PBEsol gives Mg2HgZn2Te5 [R3m] (remark: doubtful) a mean clamped-ion dielectric constant of 8.545, a lattice thermal conductivity (κxx + κyy + κzz)/3 at room temperature of 2.044 W/m·K, a lattice thermal conductivity κ⊥ (normal to c) at room temperature of 2.662 W/m·K, a lattice contribution to the c-axis thermal conductivity at room temperature of 0.810 W/m·K, an orientation-averaged phonon thermal conductivity at room temperature for isotopically pure material of 2.081 W/m·K and a zero-frequency electronic refractive index (directional average) of 2.923.
HSE06 gives W2CuGa [Pmmm] (remark: without LO-TO splitting) a top zone-centre optical mode of 241 cm⁻¹.
B3PW91 gives Tl2SiF6 [Fm-3m] (on the lattice of Cs2SiF6) a theoretical minimum direct band gap of 6.875 eV.
MS-B86bl gives the cesium thallium chloride Cs4TlCl5 [I4] (remark: doubtful) an effective mass of electrons of 0.90 m_0.
SCAN+rVV10 predicts that MgSn2Se3 [P-3m1] has an atomic volume of 24.9 A^3/atom.
r2SCAN predicts that intermetallic Co3NiRu4 [Im-3m] has an E_f of 0.25 eV per atom.
PBEsol gives Sc2Fe3Ir [R-3m] a lowest Γ-point phonon frequency excluding acoustic modes (imaginary reported as negative) of 145.9 cm⁻¹.
PET-MAD-S 1.6 (machine-learned potential) gives ZrSc2Pt3Pd3In3 [Imm2] (+1% biaxial strain in the (100) plane) (remark: without LO-TO splitting) a top zone-centre optical mode of 212 cm⁻¹.
MACE-MPA-0 (machine-learned potential) gives Ca2PF [Pmmn] (+3% biaxial strain in the (001) plane) an E_strained − E_unstrained of 10.94 meV/atom and a mean biaxial stress (tension positive) of 2.640 GPa.
LDA predicts that intermetallic HfCu [P4/nmm] has a DOS near EF (about ±0.2 eV) of 0.540 states/eV per atom and a ⟨vF⟩ of 4.850 10⁵ m/s.
PET-MAD-S 1.6 (machine-learned potential) predicts that the strontium tin selenide Sr4SnSe5 [R-3m] (remark: without LO-TO splitting) has a top zone-centre optical mode of 202 cm⁻¹.
Measurements on Li2O (Fm-3m) find a volume of 8.19 Å³/atom (diffraction). r2SCAN gives the lithium oxide Li2O [P4_2/mnm] an atomic volume of 9.3 A^3/atom.
rVV10 gives Na3Sr3AsSb2 [P-62m] (on the lattice of Na3Ba3AsSb2) a theoretical minimum direct band gap of 0.580 eV.
r2SCAN gives the calcium palladium antimonide CaPd2Sb [R-3m] an electron-phonon resistivity at 300 K of 26.5 μΩ-cm.
PET-OMat-S+D3(BJ) (machine-learned potential) predicts that Cu2GeCl6 [R-3] has an E_f of -0.85 eV per atom.
PBEsol gives Ta2Nb2CN [P-3m1] a bulk modulus K of 262 GPa.
LDA predicts that RbAgZnSe2 [Cmme] has an effective mass of electrons of 0.22 m_0.
PET-OMat-S (machine-learned potential) predicts that TaNbPt4Al6 [I4/mmm] has a bulk modulus K of 135 GPa.
evGW0@PBEsol predicts that KPdO6Br [P312] has a theoretical band-gap energy of 3.46 eV.
MS2 gives Be5Se2Te3 [I-4m2] an atomic volume of 20.0 A^3/atom.
Experiment gives Al0.5In0.5N (alloy, wurtzite, P63mc) an optical gap of 2.56 eV (film, sputtered on sapphire, degenerate n-type 10^20-10^21 cm-3, Burstein-Moss shifted). DSH predicts that the indium aluminum nitride InAlN2 [P3m1] (-0.75% uniaxial strain along [0001]) has a theoretical band-gap energy of 2.00 eV.
vdW-DF3-opt1 gives intermetallic CaLaCoCu [Amm2] a theoretical band-gap energy of 0.00 eV.
Stillinger-Weber (force field) predicts that CdHg4Zn3S8 [P3m1] has a bulk modulus K of 81 GPa.
PET-MAD-S 1.6 (machine-learned potential) predicts that the barium phosphide BaP2 [I4_1/amd] (remark: without LO-TO splitting) has a top zone-centre optical mode of 314 cm⁻¹.
r2SCAN gives NbPt2 [Immm] (+4.5% shear strain between [100] and [001]) (remark: without LO-TO splitting) a top zone-centre optical mode of 195 cm⁻¹.
rVV10 predicts that Ca3At4I2 [P-1] has an E_f of -1.72 eV per atom.
PBEsol+SOC predicts that the praseodymium iron silicide PrFeSi [P4/nmm] has a magnetization M of 0.62 μB per atom.
When unstrained CaMg2Sb2 (P-3m1) is measured, the thermal conductivity is 4.55 W/(m K) (polycrystal, 295 K, laser flash). PET-OMat-S (machine-learned potential) predicts that the calcium magnesium antimonide CaMg2Sb2 [P-3m1] (+1.5% uniaxial strain along [11-20]) has a lattice thermal conductivity (κxx + κyy + κzz)/3 at room temperature of 4.127 W/m·K, a lattice thermal conductivity κ⊥ (normal to c) at room temperature of 4.234 W/m·K, a lattice contribution to the c-axis thermal conductivity at room temperature of 3.913 W/m·K and an orientation-averaged phonon thermal conductivity at room temperature for isotopically pure material of 4.168 W/m·K.
HSEsol gives the rubidium cadmium fluoride Rb2CdF4 [I4/mmm] a theoretical band-gap energy of 5.72 eV.
r2SCAN predicts that intermetallic Ta5W [P-1] has an atomic volume of 17.6 A^3/atom.
TASK gives K2PbZnF6 [Fm-3m] a directional harmonic mean hole mass ⟨1/mh*⟩⁻¹ of 0.852 m_0.
r2SCAN predicts that MgCu2SiS4 [Pmn21] (-3.6% biaxial strain in the (010) plane) has an ε(0) of 8.0.